{"compound": "CoPS3", "space_group": "C2/m", "method": "MACE-MPA-0 (machine-learned potential)", "remark": "doubtful: it includes the strain energy of another functional's geometry", "formation energy from the elements [eV atom⁻¹]": -0.22}
{"compound": "TiPO4", "space_group": "Cmcm", "system": "+0.5% biaxial strain in the (010) plane", "method": "DFT (PBEsol)", "maximum distance from O to its first-shell neighbors [Å]": 1.581, "out-of-plane strain normal to (010) [%]": -0.439}
{"compound": "MoTe2", "system": "2D slab", "method": "DFT (PBEsol)", "length of lattice vector a [Å]": 3.361, "length of lattice vector b [Å]": 6.315, "average nearest-neighbor distance ⟨dNN⟩ [Å]": 2.711, "thickness excluding van der Waals radii [Å]": 4.103}
{"compound": "AlF6LiSr", "space_group": "P312", "method": "r2SCAN+D3(BJ)", "remark": "doubtful: it includes the strain energy of another functional's geometry", "formation energy from the elements [eV atom⁻¹]": -3.86}
{"compound": "zinc-blende CdSe", "method": "PET-OMat-S (machine-learned potential)", "G_VRH [GPa]": 15.58, "Young's modulus E in the Hill approximation [GPa]": 41.87, "elastic modulus C11 [GPa]": 56.81, "elastic modulus C12 [GPa]": 38.42, "elastic modulus C44 [GPa]": 22.18, "experimental value": "CdSe (F-43m): Young's modulus 53 GPa (film, on GaSb (211)B substrate, nanoindentation); CdSe (P63mc): shear modulus 15.3 GPa"}
{"compound": "AlGa3N3P", "space_group": "P3m1", "system": "under biaxial strain of +1.5% in the (0001) plane, other dimensions fixed", "method": "DFT (PBE)", "average nearest-neighbor distance ⟨dNN⟩ [Å]": 2.005, "shortest N–X distance (X in the first shell) [Å]": 1.903, "maximum distance from N to its first-shell neighbors [Å]": 2.063}
{"compound": "body-centered cubic Ta", "method": "DFT (PBEsol)", "mean atomic volume [Å3/atom]": 17.7, "experimental value": "volume 18.06 Å³/atom (diffraction)"}
{"compound": "As4Mg3Ni3", "space_group": "P-43m", "method": "DFT (PBE)", "formation energy from the elements [eV atom⁻¹]": -0.24}
{"compound": "OZn", "space_group": "F-43m", "system": "+2% biaxial strain parallel to (111)", "method": "DFT (LDA)", "calculated min. direct gap [eV]": 0.481, "experimental value": "unstrained OZn (zinc blende, F-43m): band gap 3.27 eV"}
{"compound": "AlCHfW", "space_group": "P-6m2", "method": "DFT (PBEsol)", "length of lattice vector a [Å]": 3.106, "length of lattice vector c [Å]": 13.84, "calculated density [g/cc]": 11.53, "average nearest-neighbor distance ⟨dNN⟩ [Å]": 2.335, "shortest Al–X distance (X in the first shell) [Å]": 2.780, "maximum distance from Al to its first-shell neighbors [Å]": 3.106}
{"compound": "Na3CuI4", "space_group": "R-3m", "system": "at 2 GPa", "method": "DFT (r2SCAN)", "calculated min. direct gap [eV]": 2.380}
{"compound": "Ag6AsN", "space_group": "P-6m2", "method": "PET-OMat-S (machine-learned potential)", "lowest Γ-point phonon frequency excluding acoustic modes (imaginary reported as negative) [cm^-1]": -201.7}
{"compound": "In6PAs2Sb3", "space_group": "Cm", "method": "PW91", "calculated bandgap energy [eV]": 0.00}
{"compound": "In3GaO6", "space_group": "R3", "system": "+2.25% shear strain between [0001] and [11-20]", "method": "PBE0@PBE", "calculated bandgap energy [eV]": 3.32}
{"compound": "wurtzite InAs", "space_group": "P63mc", "method": "PBE+D3(BJ)", "mean atomic volume [Å3/atom]": 28.8, "experimental value": "InAs (F-43m): volume 27.79 Å³/atom (diffraction)"}
{"compound": "As2Br2HfTi", "system": "2D slab, +4% equibiaxial in-plane strain", "method": "PBE+U", "calculated min. direct gap [eV]": 1.661}